r²SCAN gives LaBiAl2O6 in I-42m (-0.75% uniaxial strain along [100]) a volume of 10.8 Å³ per atom.
optB88-vdW predicts that PtCoO2 in R-3m (-2.25% biaxial strain in the (0001) plane, other dimensions held) has a mean Fermi velocity of 6.100 10⁵ m/s.
PBEsol+D3 predicts that Cd₂SSe in P-4m2 (+2% strain along the [100] axis, no transverse cell relaxation) has a lowest optical phonon at the zone centre (negative if imaginary) of 45.82 cm⁻¹.
PBE gives InAlSb₂ in Pmm2 a density of states within about 0.2 eV of the Fermi level of 0.423 states/eV per atom and a mean Fermi velocity of 9.561 10⁵ m/s.
LDA gives BaIn4Ge3 in P4/mmm (on the lattice of BaIn4Si3) a calculated band gap of 0.00 eV.
PBE predicts that a sheet of TaIrTe4 (+1% biaxial strain in its plane) has a work function of 4.51 eV.
GFN1-xTB (tight binding) predicts that β-Si3N4 in P63/m (+0.75% biaxial strain in the (0001) plane) has a mean electron mass of 1.24 electron masses. As measured, Si3N4 (amorphous) has an electron mass of 0.5 m_e (film, approximate value).
PBEsol gives lithium hexafluoroarsenate in R-3 a density of 3.401 g/cm³, a mean distance to the nearest neighbour of 1.793 Å, a lattice constant a of 5.021 Å, a lattice constant c of 13.14 Å and a mean distance from the As site to its 6 nearest neighbours of 1.759 Å. Experiment gives LiAsF6 (R-3) a = 5.016, c = 13.028 Å (powder XRD).
r²SCAN gives GeSiO₄ in P2₁ a calculated smallest direct gap of 4.685 eV.
GLLB-SC predicts that In₃GaSe₃S in P3m1 ((0001) biaxial strain, ε = -0.5%) has a mean electron mass of 0.13 electron masses.
PBEsol gives Cu₂ZnSiTe₄ in I-42m (pressure: 4 GPa) a volume of 24.6 Å³ per atom.
PET-OMAD-S (machine-learned potential) predicts that ZrTiSiGe in Pmmm has a volume of 16.5 Å³ per atom.